compound	symmetry	system	method	remark	result	experiment
Mo4CrNbN6	P3m1	-	DFT-LDA	doubtful: it includes the strain energy of another functional's geometry	formation energy -1.15 eV per atom	-
Ti2NbMoO8	C2/m	-	r2SCAN+rVV10	-	magnetic moment per atom 0.25 μB/atom	-
Cu5AgI6	Pm	[010] axis strained uniaxially by +0.75%	GFN1-xTB (tight binding)	-	cell volume per atom 30.7 Å3/atom	-
β-GeTe	-	-	DFT (PBE)	-	cell volume per atom 27.0 Å3/atom	volume = 26.81 Å³/atom (diffraction)
SnNiC	F-43m	-	BLYP	-	cell volume per atom 15.8 Å3/atom	-
AgAl	Pmmn	+1.2% biaxial strain in the (010) plane	PET-MAD-S 1.6 (machine-learned potential)	without LO-TO splitting	maximum zone-center phonon frequency (no LO-TO splitting) 264 cm⁻¹	-
W2MoO9	P-3m1	+1.5% biaxial strain in the (0001) plane, other dimensions held	DFT (PBEsol)	-	theoretical energy gap 0.24 eV	-
Sn3MnRbO8	Cm	-	r2SCAN meta-GGA	-	max. atomic spin moment ms 3.790 Bohr magnetons	-
VHfN2	P4/mmm	AFM, alternating (110) planes	HSE06 hybrid DFT	-	max. atomic spin moment ms 2.141 Bohr magnetons	-
AlInCu2O4	P-3m1	-	r2SCAN+rVV10	-	arithmetic mean of the Voigt and Reuss shear moduli 52.21 GPa; Hill-averaged Young's modulus 141.4 GPa; elastic constant C11 216.1 GPa; elastic constant C12 92.86 GPa; elastic constant C13 113.5 GPa	-
NaCl-type SnSb	-	[001] axis strained uniaxially by -1%	DFT (PBEsol)	-	density of states within about 0.2 eV of the Fermi energy 0.441 states/eV per atom; mean carrier speed at the Fermi energy 13.63 10⁵ m/s; strain energy per atom 1.335 meV per atom; stress along the uniaxial loading direction (positive for tension) -1.516 GPa	-
ScBN2	P3m1	-	GW (G0W0@PBE)	-	theoretical energy gap 2.94 eV	-
Sn3AlBa4	Pmm2	-	DFT (PBE)	-	cell volume per atom 39.8 Å3/atom	-
HgZnTe2	P-4m2	-	PET-OMat-S (machine-learned potential)	-	cell volume per atom 33.1 Å3/atom	-
ZnHgMgTe3	Cm	-	r2SCAN meta-GGA	-	orientationally averaged effective hole mass (harmonic average) 0.239 mₑ	-
rock-salt HgTe	Fm-3m	started as R-3m	DFT (PBEsol)	-	theoretical energy gap 0.00 eV	HgTe (F-43m): band gap = 0.0 eV (300 K)
Cd3ZnSe2Te2	P3m1	-4.5% uniaxial strain along [0001]	r2SCAN meta-GGA	-	cell volume per atom 29.9 Å3/atom	-
SnSi5C6	P3m1	at a pressure of 4.5 GPa	DFT (PBEsol)	-	cell length a 3.135 Å; unit cell dimension c 15.47 Å; ρ_calc 4.177 g/cm3; average nearest-neighbor distance ⟨dNN⟩ 1.884 Å; shortest C–neighbor distance in the first coordination shell 1.829 Å; maximum distance from C to its first-shell neighbors 2.036 Å	-
InScN2	R-3m	-	vdW-DF-cx	-	orientationally averaged effective hole mass (harmonic average) 0.424 mₑ	-
wurtzite CdSe	P63mc	-	DFT (PBEsol)	-	min. optical phonon freq. at Γ (imag. as negative) 29.78 cm⁻¹	-
Ga2AlSb3	P3m1	-0.8% biaxial strain in the (0001) plane	PET-OMAD-S (machine-learned potential)	-	cell volume per atom 28.4 Å3/atom	-
SnGeSe4	-	two-dimensional structure, ε_biax = +1.2% in plane	DFT (PBEsol)	without LO-TO splitting	maximum zone-center phonon frequency (no LO-TO splitting) 278 cm⁻¹	-
Al10NbW	P312	-	SevenNet-l3i5 (machine-learned potential)	-	min. optical phonon freq. at Γ (imag. as negative) 85.64 cm⁻¹	-
GaIn2P3	I-4m2	-	PET-OMat-S (machine-learned potential)	-	elastic constant C44 46.82 GPa; Hill-averaged Poisson ratio 0.262; empirical Vickers hardness estimate 5.367 GPa; longitudinal sound velocity vl (polycrystalline) 4.987 km s⁻¹; transverse acoustic velocity vT in polycrystalline form 2.832 km s⁻¹; Debye temperature (elastic) 322.7 K	-
In2Ba2O5	I4/mmm	-	DFT (PBEsol)	-	relative energy E_rel (reference: Ima2 structure) 157.8 meV per atom	-
Al2Pd9Ge	P-3m1	-	DFT (PBE)	doubtful	density of states within about 0.4 eV of the Fermi energy 0.604 states/eV per atom	-
NbWS4	P-6m2	-	DFT-LDA	-	density of states within about 0.2 eV of the Fermi energy 0.424 states/eV per atom	-
KLaCrO3	C2	-	HSE06 hybrid DFT	-	max. atomic spin moment ms 2.746 Bohr magnetons	-
CrSbS3	-	two-dimensional structure, ε_biax = +2.4% in plane	WC	-	density of states within about 0.2 eV of the Fermi energy 0.487 states/eV per atom; spin polarisation of the electronic states near the Fermi level 99.13 %; max. atomic spin moment ms 3.175 Bohr magnetons; strain energy per atom 5.475 meV per atom; average in-plane stress σ2D (+ tensile, − compressive) 1.339 N/m	-
zincblende GaSb	F-43m	-	DFT (PBEsol)	-	cell volume per atom 28.5 Å3/atom	-
Sn2Mg3O5	I4/mmm	-	revPBE	-	orientationally averaged effective hole mass (harmonic average) 0.911 mₑ	-
Bi2SbTe3	P3m1	-	optB86b-vdW	doubtful: it includes the strain energy of another functional's geometry	formation energy -0.15 eV per atom	-